| compound | symmetry | system | method | remark | result | observed |
|---|---|---|---|---|---|---|
| Ca2GaSbO6 | #87 | - | MACE-MPA-0 (machine-learned potential) | - | formation energy -2.36 eV per atom | - |
| Ba2LaSbO6 | #225 | - | PBE0 | - | calculated smallest direct gap 6.634 eV | - |
| NaTbO2 | I41/amd | +1% biaxial strain in the (001) plane, other dimensions held | PBEsol | - | largest spin moment on one atom 5.815 μB; energy relative to the unstrained cell 2.532 meV/atom; mean in-plane stress, positive in tension 2.917 GPa | - |
| WSeCl4 | #2 | - | HSE06+D3(BJ) | - | calculated band gap 2.28 eV | - |
| Cd2HgS2Te | #119 | - | LDA | - | shear modulus (Hill average) 15.64 GPa; Young's modulus (Hill average) 42.96 GPa; elastic constant C11 86.73 GPa; elastic constant C12 36.41 GPa; elastic constant C13 49.92 GPa; elastic constant C33 65.51 GPa | - |
| In3GaNAs3 | Cm | - | HISS | doubtful: the cell and its end members may not have kept one structure | energy of mixing from Ga4NAs3 and In4NAs3 in the Cm structure 91.12 meV/atom | - |
| Y2GeO5 | Cmc21 | - | SevenNet-l3i5 (machine-learned potential) | - | volume 14.0 Å³ per atom | Y2GeO5 (C2/c): volume = 14.09 Å³/atom (300 K, diffraction) |
| GaAl4Sb2As3 | #160 | - | HSE06 | - | calculated band gap 0.65 eV | - |
| V2NP | #194 | - | r2SCAN | - | phonon-limited resistivity at 300 K 56.8 μΩ cm | - |
| HfPtGe | #189 | - | r2SCAN+SOC | doubtful: it includes the strain energy of another functional's geometry | energy relative to the F-43m structure 172.8 meV/atom | - |
| KTlLi4Nb2S8 | #6 | - | HSE06 | - | formation energy -1.19 eV per atom | - |
| beta-Al2TiO5 | Cmcm | -1.2% uniaxial strain along [010] | r2SCAN | - | longest distance from O to its first shell of neighbours 2.141 Å; mean transverse strain 0.275 % | - |
| La2AgCu | #225 | - | HSE06 | - | formation energy -0.19 eV per atom | - |
| FeGa | P6/mmm | - | r2SCAN | - | lowest optical phonon at the zone centre (negative if imaginary) 104.1 cm⁻¹ | - |
| CdHgTe2 | #25 | - | r2SCAN | - | lowest optical phonon at the zone centre (negative if imaginary) 18.13 cm⁻¹ | - |
| In2Ga2AlP5 | Imm2 | - | PBEsol | - | longitudinal speed of sound in a polycrystal 5.667 km/s; transverse speed of sound in a polycrystal 3.180 km/s; elastic Debye temperature 375.1 K | - |
| Cd4Hg2S4TeSe | #1 | - | TPSS | - | hole mass (harmonic mean over directions) 0.143 m_e | - |
| LiZnSeCl | #160 | - | PET-OMAD-S (machine-learned potential) | - | volume 21.8 Å³ per atom | - |
| TaNb2 | #227 | - | PET-OMAD-S (machine-learned potential) | - | Poisson's ratio (Hill average) 0.402; longitudinal speed of sound in a polycrystal 4.398 km/s; transverse speed of sound in a polycrystal 1.783 km/s; elastic Debye temperature 228.9 K | - |
| ZrSn2S3Se3 | #156 | - | PET-OMat-S+D3(BJ) (machine-learned potential) | without LO-TO splitting | highest zone-center phonon 323 cm⁻¹ | - |
| HfZrSi | P4/nmm | on the lattice of HfTiSi | HISS | - | lowest optical phonon at the zone centre (negative if imaginary) 115.3 cm⁻¹ | - |
| Ga4AlP5 | I-4m2 | - | PBEsol | - | transverse speed of sound in a polycrystal 3.683 km/s; elastic Debye temperature 447.1 K | - |
| NbCoRuSi2 | #119 | - | PBEsol | - | lowest optical phonon at the zone centre (negative if imaginary) 104.0 cm⁻¹ | - |
| ZnTe | R3m | - | PBEsol | doubtful | mean electronic relative permittivity 8.826; long-wavelength refractive index (mean over directions) 2.971 | ZnTe (F-43m): electronic permittivity = 7.28 (300 K), refractive index = 2.7 (n_infinity, electronic long-wavelength limit) |